{"formula": "monoclinic Al2Ga4N3P3", "sg": "Cm", "xc": "DFT (PBEsol)", "average volume per atom [Å3/atom]": 15}
{"formula": "EuLu2ZnO5", "sg": "I4/mcm", "xc": "PBE+U", "average volume per atom [Å3/atom]": 13}
{"formula": "LiIn", "sg": "Fd-3m", "xc": "DFT (PBEsol)", "average volume per atom [Å3/atom]": 19, "experimental value": "volume = 19.53 Å³/atom (diffraction)"}
{"formula": "GeSi3C3Sn", "sg": "R3m", "xc": "rev-vdW-DF2", "average volume per atom [Å3/atom]": 14}
{"formula": "W3Ta5", "sg": "P2/m", "xc": "PET-MAD-S 1.6 (machine-learned potential)", "average volume per atom [Å3/atom]": 17}
{"formula": "BaCaHfTiO6", "sg": "F-43m", "xc": "MACE-MPA-0+D3(BJ) (machine-learned potential)", "average volume per atom [Å3/atom]": 13}
{"formula": "hexagonal MoB2 (molybdenum diboride)", "sg": "P63/mmc", "xc": "PW91", "average volume per atom [Å3/atom]": 9, "experimental value": "MoB2 (P6/mmm): volume = 8.14 Å³/atom (diffraction)"}
{"formula": "ScLuAl2O6", "sg": "P-3m1", "xc": "DFT (r2SCAN)", "average volume per atom [Å3/atom]": 11}
{"formula": "cubic SrTiO3", "sg": "Pm-3m", "case": "started as Pmmm", "xc": "DFT (PBEsol)", "average volume per atom [Å3/atom]": 12, "experimental value": "volume = 11.85 Å³/atom (diffraction)"}
{"formula": "monoclinic CoNiSi2", "sg": "P21", "xc": "DFT (LDA)", "average volume per atom [Å3/atom]": 11}
{"formula": "ZrGeSi2O8", "sg": "C2/m", "xc": "rigid-ion Morse (force field)", "average volume per atom [Å3/atom]": 10}
{"formula": "tetragonal AgTa2", "sg": "I4/mcm", "xc": "EAM (force field)", "average volume per atom [Å3/atom]": 18}
{"formula": "monoclinic CGe3Si3Sn", "sg": "Cm", "case": "+1.5% uniaxial strain along [010]", "xc": "PET-MAD-S 1.6 (machine-learned potential)", "average volume per atom [Å3/atom]": 20}
{"formula": "Ga4PN3", "sg": "P-43m", "xc": "MACE-MPA-0 (machine-learned potential)", "average volume per atom [Å3/atom]": 14}
{"formula": "orthorhombic Fe5Ni5Y2", "sg": "Amm2", "case": "+3% biaxial strain in the (001) plane", "xc": "DFT (PBE)", "average volume per atom [Å3/atom]": 15}
{"formula": "MgInAlO4", "sg": "R3m", "case": "+1.5% uniaxial strain along [0001]", "xc": "DFT (PBEsol)", "average volume per atom [Å3/atom]": 11}
{"formula": "β-cuprous bromide", "xc": "DFT (PBE)", "average volume per atom [Å3/atom]": 23, "experimental value": "volume = 23.77 Å³/atom (diffraction)"}
{"formula": "spinel LiO4Ti2", "xc": "PET-MAD-S 1.6 (machine-learned potential)", "average volume per atom [Å3/atom]": 10, "experimental value": "volume = 10.55 Å³/atom (diffraction)"}
{"formula": "trigonal HfPtSSe3", "sg": "P3m1", "xc": "PBE+D3(BJ)", "average volume per atom [Å3/atom]": 22}
{"formula": "rhombohedral C2N3Zr5", "sg": "R-3m", "xc": "DFT (PBEsol)", "average volume per atom [Å3/atom]": 12}
{"formula": "cubic FeMn2Sb", "sg": "F-43m", "xc": "DFT (LDA)", "average volume per atom [Å3/atom]": 13}
{"formula": "NdRh3C", "sg": "Pm-3m", "case": "-1.5% biaxial strain in the (001) plane", "xc": "revPBE", "average volume per atom [Å3/atom]": 15}
{"formula": "cuprite (dicopper oxide)", "xc": "MACE-MPA-0+D3(BJ) (machine-learned potential)", "average volume per atom [Å3/atom]": 13, "experimental value": "volume = 12.96 Å³/atom (diffraction)"}
{"formula": "orthorhombic TaW", "sg": "Cmme", "xc": "EAM (force field)", "average volume per atom [Å3/atom]": 17}
{"formula": "MgBNi3", "sg": "Pm-3m", "xc": "revPBE", "average volume per atom [Å3/atom]": 12}
{"formula": "monoclinic Ni2PdPtSi4", "sg": "Pm", "case": "-1% biaxial strain in the (010) plane", "xc": "SevenNet-0 (machine-learned potential)", "average volume per atom [Å3/atom]": 14}
{"formula": "monoclinic MgGeO3 (magnesium metagermanate)", "sg": "Cm", "case": "+0.5% uniaxial strain along [100]", "xc": "PET-OMat-S+D3(BJ) (machine-learned potential)", "average volume per atom [Å3/atom]": 11, "experimental value": "unstrained MgGeO3 (C2/c): volume = 10.88 Å³/atom (293 K, diffraction)"}
{"formula": "orthorhombic Ag (elemental silver)", "sg": "Cmcm", "xc": "PET-OMat-S (machine-learned potential)", "average volume per atom [Å3/atom]": 19, "experimental value": "Ag (Fm-3m): volume = 17.06 Å³/atom (diffraction)"}
{"formula": "tetragonal Ca2Cl7Rb3", "sg": "I4/mmm", "case": "-1% biaxial strain in the (110) plane", "xc": "PET-MAD-S 1.6 (machine-learned potential)", "average volume per atom [Å3/atom]": 32}
{"formula": "cubic AgCo3", "sg": "Pm-3m", "xc": "MACE-MPA-0 (machine-learned potential)", "average volume per atom [Å3/atom]": 13}
{"formula": "orthorhombic B2C2Mg", "sg": "Pnnm", "xc": "DFT (r2SCAN)", "average volume per atom [Å3/atom]": 9}
{"formula": "hexagonal AlBN2", "sg": "P-6m2", "case": "at 2 GPa", "xc": "PBE+D3(BJ)", "average volume per atom [Å3/atom]": 11}